First-principles data

Crystal  Symmetry  Case  Method  Remark  Calculated smallest valence-to-conduction band gap at the same k-point [eV]  measured
Au2InGaTe4  I-4  at 8 GPa  HSEsol  -  0.645  -
In2CdSiN4  I-42m, #121  -  evGW@r2SCAN  -  2.131  -
LiCs2SbCl6  Fm-3m, #225  on the lattice of Cs2LiYCl6  DD-r2SCANH  -  5.316  -
tetragonal SiS2  I-42d  -0.8% biaxial strain in the (100) plane  SG4  -  2.964  -
Ba2NaKBr6  R3, #146  +1.5% biaxial strain in the (0001) plane, other dimensions held  HISS  -  6.106  -
Mg2Cd3S4Se  R3m  -  DSH  -  2.742  -
Zn2Mg2S3Te  P3m1, #156  at 2 GPa  SCAN+rVV10  -  0.593  -
zinc sulfide  P3m1, #156  -  evGW@r2SCAN  -  3.990  ZnS (zincblende, F-43m): band gap 3.66 eV (300 K)
Nb2HfO7  Pa-3, #205  -  HSE06  -  5.295  -
Mg4STe3  Cm, #8  +1% biaxial strain in the (001) plane  HSE06  -  2.731  -
CuPdSr2N  P4/mmm, #123  -  HSE12  doubtful  0.983  -
K2NiF4-type dicalcium silicate  I4/mmm, #139  +2% biaxial strain in the (100) plane  GLLB-SC  -  8.544  -
ilmenite-type zinc metastannate  R-3, #148  -  LDA  -  1.578  band gap 3.7 eV (powder, optical absorption)
GeSeH2  Cm, #8  on the lattice of GeSH2  r2SCAN+rVV10  -  2.889  -
Al2In3P5  I-4m2, #119  -  HSE06  -  2.056  Al2In3P5 (alloy, P63mc): band gap 2.23 eV (nanostructure, 300 K, photoluminescence)
SnGeSeTe  P21/m, #11  +2% uniaxial strain along [010], other dimensions held  optB88-vdW  -  0.566  -
K2TiH6  P-62m  -  HLE16  -  3.194  -
tetragonal lead titanate  P4mm, #99  -  DD-RSH-CAM  -  4.310  -
HgPbTeSe  Cm, #8  -  mBJ  -  1.569  -
MoNa3O3F3  R3, #146  -3% biaxial strain in the (0001) plane  r2SCAN0  -  6.848  -
CsRbLi2I4  Imm2  +2% biaxial strain in the (100) plane, other dimensions held  HSE06  -  4.579  -
germanium telluride  Cmc21, #36  on the lattice of SiTe  HSE06+D3(BJ)  doubtful  0.600  -
rubidium hydride  P63/mmc, #194  -  RS-DDH  -  5.353  RbH (Fm-3m): optical gap 4.91 eV (at an unstated temperature, by optical transmission)
AlGa2NP2  Imm2, #44  -2% biaxial strain in the (001) plane  revPBE0  -  1.697  -
RhAsSe  P213  +1.5% biaxial strain in the (111) plane, other dimensions held  PBEsol  -  1.230  -
BiSb3Se4Te2  Pm, #6  -  r2SCAN+rVV10  -  0.657  -
CdCaAsCl  R-3m, #166  on the lattice of CaZnAsCl  SCAN+rVV10  -  1.665  -
AlAuHf  F-43m, #216  +1% biaxial strain in the (001) plane  HLE17  -  0.375  -
GaSc2N3  C2/c, #15  on the lattice of Sc2InN3  evGW0@r2SCAN  -  2.396  -
Al2GaIn2As5  I-4m2, #119  -  r2SCAN  -  0.998  -
Mg2ZnO3  Immm  -  DSH  -  6.726  -
NbScSrBaO6  Cm, #8  +0.5% biaxial strain in the (001) plane  PBEsol  -  2.950  -